Tl2MnO2F (space group C2/m, No. 12)
functional: PBE+U
net magnetic moment: 0.00 μB/atom

FeO (space group P4_2/mmc, No. 131)
functional: PBEsol
remark: not the ground state; doubtful: it includes the strain energy of another functional's geometry
formation energy: -0.91 eV/atom
expt.: FeO (Fm-3m): formation enthalpy = -272 kJ/mol, or -1.41 eV/atom (powder, tabulated thermochemical value)